compound; symmetry; case; theory; remark; result; experimental value
α-germanium(II) selenide; -; freestanding sheet, 1 ML; rSCAN; -; valence band maximum below the vacuum level 4.7 eV; GeSe (orthorhombic (GeS-type, Pnma)): ionisation energy = 5.47 eV (photoemission)
beryllium zinc oxide BeZnO₂; P3m1, no. 156; B substitutional on Be (B(Be)), on 1 of 9 sublattice sites; PBE+D3(BJ); doubtful: it includes the strain energy of another functional's geometry; substitutional energy 2.8 eV; -
C11b FeAl₂; -; -; PBEsol; -; average volume per atom 13 Å3/atom; -
Co-Pd-Ni compound CoPd₂Ni; Pmmm, no. 47; (110) surface plane, 8.5 Å thick; PBEsol; -; specific surface energy 1.9 J m⁻²; -